Calculated properties

We ran DFT-PBEsol on ordered Ge0.5625Si0.4375 [Pm] (+1.2% isotropic strain within the (100) plane) and found that its volume is 22.0 Å³/atom.
When rock salt MgTe is calculated with DFT-r2SCAN, the volume is 26.3 Å³/atom. In the lab, MgTe (P63mc) shows a volume of 33.00 Å³/atom (diffraction).
When a nanosheet of WCu2S4 (both in-plane lattice constants changed by +2%) is calculated with DFT-r2SCAN, the electron affinity is 4.19 eV.
When MgZnSi2O6 [Cm] (+0.5% biaxial strain in the (100) plane) is calculated with rigid-ion Morse (force field), the volume is 10.1 Å³/atom.
We ran vdW-DF-cx on CoPdGe2 [P21] (-3% biaxial strain in the (001) plane) and found that its density of states within about 0.2 eV of the Fermi level is 0.513 states/eV per atom.
We ran DFT-PBE on β-Sn3N4 and found that its volume is 17.2 Å³/atom.
When alpha-Sn [Fd-3m] (-0.8% uniaxial strain parallel to [001]) is calculated with GFN1-xTB (tight binding), the lowest optical phonon at the zone centre (negative if imaginary) is 213.6 cm⁻¹.
When ordered Cd0.5Zn0.5O [P3m1] (constrained to the MgZnO2 lattice) is calculated with DFT-PBE (remark: doubtful: the gap is so narrow that the bands may be crossed or inverted), the theoretical smallest direct gap is 0.055 eV.
When LaF3 [Pnma] (-0.5% uniaxial strain along [100]) is calculated with DFT-PBE (remark: without LO-TO splitting), the highest zone-center phonon frequency is 432 cm-1.
When a nanosheet of Hf6S10TeSe is calculated with PW91 (remark: doubtful), the ionization energy is 5.90 eV.
We ran DFT (LDA) on SnFeCu2S4 [Fmm2] (+1.5% isotropic strain within the (100) plane) and found that its volume is 18.7 Å³/atom. In the lab, unstrained SnFeCu2S4 (P-42m) shows a volume of 19.84 Å³/atom (diffraction).
When Pb2MnSr [P4/nmm] is calculated with DFT-PBEsol, the density of states within about 0.2 eV of the Fermi level is 0.718 states/eV per atom and the largest spin moment on one atom is 3.554 μB.
We ran DFT-PBEsol on Mn2LiAgO4 [Pmm2] (constrained to the NaLiMn2O4 lattice) and found that its mean distance to the nearest neighbour is 1.982 Å and its mean distance from the Ag site to its 6 nearest neighbours is 2.314 Å.
We ran Stillinger-Weber (force field) on Cd3HgTe4 [Pm] (+1.5% uniaxial strain along [010]) and found that its volume is 34.1 Å³/atom.
When Ni4Fe8As5 [I4/m] is calculated with DFT-PBE, the largest spin moment on one atom is 1.870 μB.
When L10 PtNi (ferromagnetic (001) sheets with alternating magnetization) is calculated with DFT-PBE, the theoretical band gap is 0.00 eV. In the lab, Pt0.5Ni0.5 (alloy, disordered fcc, Fm-3m) shows a band gap of 0 eV (a metal, no gap).
When CrV [Pm-3m] is calculated with DFT-PBEsol, the bulk modulus is 241 GPa.
When AlNi3Fe3Sb [Amm2] (+0.75% isotropic strain within the (001) plane) is calculated with DFT-PBEsol, the density of states within about 0.2 eV of the Fermi level is 0.815 states/eV per atom, the spin polarisation near the Fermi level is -33.43 %, the largest spin moment on one atom is 2.016 μB, the energy relative to the unstrained cell is 1.349 meV/atom and the mean in-plane stress, positive in tension is 2.351 GPa.
When EuRhAl4 [Pmma] is calculated with PBE+U, the lattice constant a is 7.878 Å, the lattice constant b is 4.129 Å and the lattice constant c is 7.132 Å.
When Ga2AlAs3 [P3m1] (on the lattice of Ga2AlP3) is calculated with DFT (LDA), the theoretical smallest direct gap is 1.544 eV.
We ran SCAN on VPbO3 [P4mm] and found that its theoretical band gap is 1.25 eV.
When marcasite-type OsSb2 is calculated with DFT-PBEsol, the lattice constant a is 5.955 Å, the lattice constant b is 6.688 Å, the lattice constant c is 3.204 Å, the density is 11.29 g/cm³ and the mean distance to the nearest neighbour is 2.624 Å. In the lab, it shows a = 5.938, b = 6.696, c = 3.204 Å (298 K, diffraction, on the paper's own axes) and a density of 11.291 g/cm³ (loellingite).
When ordered Cd0.25Hg0.75Te [P-4m2] is calculated with BLYP, the theoretical band gap is 0.00 eV.
When GaAlBN3 [P3m1] is calculated with rSCAN, the theoretical smallest direct gap is 3.772 eV.
We ran DFT-PBEsol on Fe2BiTiO6 [R3] (+1.6% uniaxial strain parallel to [1-100]) (remark: not the ground state) and found that its lattice constant a is 5.346 Å, its lattice constant c is 14.11 Å, its density is 6.705 g/cm³, its mean distance to the nearest neighbour is 1.977 Å, its shortest distance from Fe to its first shell of neighbours is 1.942 Å and its mean transverse strain is -0.621 %.
We ran DFT-PBE on Cd3BiPAs2 [P-6m2] and found that its density of states within about 0.2 eV of the Fermi level is 0.216 states/eV per atom.
We ran DFT-PBEsol on Ni4AgCuSn2 [R3m] and found that its density of states within about 0.2 eV of the Fermi level is 0.540 states/eV per atom.
We ran PET-OMat-S (machine-learned potential) on HgPb3S4 [R-3m] and found that its elastic constant C11 is -12.19 GPa, its elastic constant C12 is 135.8 GPa, its elastic constant C13 is 42.06 GPa, its elastic constant C33 is 76.69 GPa and its elastic constant C44 is -99.88 GPa.
When HfZrFe2Al2 [P-62m] is calculated with PET-OMat-S (machine-learned potential), the formation energy is -0.38 eV/atom.
We ran DFT-PBEsol on ordered Ge0.5Si0.5O2 [P2] (-0.5% uniaxial strain parallel to [001]) (remark: doubtful) and found that its hole mass (harmonic mean over directions) is 4.435 m_e.
When ordered Ga0.75Al0.25N [Amm2] (+2% uniaxial strain parallel to [010]) is calculated with DFT-r2SCAN, the mean electron effective mass is 0.20 m_e.
When Mo3Ti3Hf2N8 [Pm] is calculated with DFT-PBE, the lattice constant a is 6.087 Å, the lattice constant b is 3.048 Å, the lattice constant c is 9.047 Å, the density is 8.909 g/cm³, the mean distance to the nearest neighbour is 2.112 Å and the β of the conventional cell is 90.19 °.